Computed values

With PET-OMat-S (machine-learned potential), we obtain for BaMg2S3 [Immm] an average volume per atom of 23.5 Å3/atom. Calculations on ZrAuZn2 [P4/mmm] with LDA yield an average volume per atom of 16.4 Å3/atom. With r2SCAN+rVV10, we obtain for fluorite-type NiSi2 (+3.6% equibiaxial strain in (111)) an average volume per atom of 13.6 Å3/atom. In the lab, unstrained NiSi2 (Fm-3m) shows a volume of 13.17 Å³/atom (diffraction). Calculations on K2Pd3Te4 [Fmmm] with r2SCAN+rVV10+SOC yield an average volume per atom of 29.1 Å3/atom.